Computed values

| formula | space group | system | functional | remark | result | experiment |
|---|---|---|---|---|---|---|
| TaW6 | Fmmm | - | r²SCAN | - | calculated energy band gap 0.0 eV | - |
| LuGaO3 | Cm, #8 | - | PBEsol | - | conduction-band effective mass 0.41 m0 | - |
| SiGe3 | P-4m2, #115 | - | PBE | - | density 4.466 g/cm3; ⟨d_NN⟩ 2.448 Å; lattice parameter a 4.014 Å; unit-cell parameter c 5.675 Å; average nearest-neighbor distance at the 4-coordinate Si site 2.437 Å | - |
| wurtzite ZnSe | P6_3mc, #186 | uniaxial strain ε = -0.5% along [0001] | PBEsol | - | lattice parameter a 3.979 Å; unit-cell parameter c 6.497 Å; density 5.380 g/cm3; ⟨d_NN⟩ 2.437 Å; smallest first-neighbour distance of selenium 2.437 Å; distance from selenium to the furthest atom in its first coordination sphere 2.437 Å | unstrained ZnSe (wurtzite, P63mc): a = 4.01, c = 6.54 Å, density 5.28 g/cm³ |
| K3NaHg8 | P3m1, #156 | - | PET-OMat-S (machine-learned potential) | - | bulk modulus B_0 14 GPa | - |
| rock salt CaSe | Fm-3m, #225 | - | revPBE | - | conduction-band effective mass 0.42 m0 | - |
| CdInAlTe4 | - | sheet | HSE06@PBE | - | EA 4.0 eV | - |
| CoNiSi2 | P2_1, #4 | uniaxial strain ε = +2% along [001] | PBE | - | lattice parameter a 4.430 Å; unit-cell edge length b 4.438 Å; unit-cell parameter c 4.557 Å; density 6.443 g/cm3; ⟨d_NN⟩ 2.342 Å; smallest first-neighbour distance of nickel 2.359 Å | - |
| CaCl2-type CaBr2 | Pnnm, #58 | +2.4% biaxial strain parallel to (100) | PBE+D3(BJ) | without LO-TO splitting | ω_max(Γ) 202 cm-1 | - |
| defect chalcopyrite CdGa2Te4 | - | +1.5% [001] uniaxial strain, lateral dimensions fixed | SevenNet-0 (machine-learned potential) | - | strain energy 0.817 meV atom⁻¹; tension-positive uniaxial stress 0.504 GPa | - |
| ScBiFe2O6 | R3, #146 | - | MACE-MPA-0 (machine-learned potential) | not the ground state; without LO-TO splitting | ω_max(Γ) 569 cm-1 | - |
| TiNiGe | Pnma, #62 | P = 6 GPa | LDA | - | calculated energy band gap 0.0 eV | - |
| In3AlAs4 | Pmmm, #47 | - | PBEsol | - | heat of formation 0.1 eV per atom | - |
| Sn3SeTe2 | I4/mmm, #139 | sheared by +3.6% between the [001] and [100] axes | PBEsol | - | ⟨d_NN⟩ 3.023 Å; smallest first-neighbour distance of selenium 2.956 Å; distance from selenium to the furthest atom in its first coordination sphere 3.094 Å | - |
| Sr2CaHf2O7 | I4mm | at 1.5 GPa | PBE | - | harmonic average of the effective mass of holes over crystal directions 1.381 m0 | - |
| beta-Si3N4 | P63/m | +3% uniaxial strain along [11-20] | PET-MAD-S 1.6 (machine-learned potential) | - | volume per atom 11 Å3/atom | unstrained Si3N4 (P63/m): volume 10.39 Å³/atom (200 K, diffraction) |